Task: estimate the a calculation of Eu²⁺'s light (r²SCAN+U ΔSCF and a learned potential's force constants) result for KAlF₄ in P4/mbm.
Answer: emission linewidth of Eu²⁺ at T = 300 K 231 meV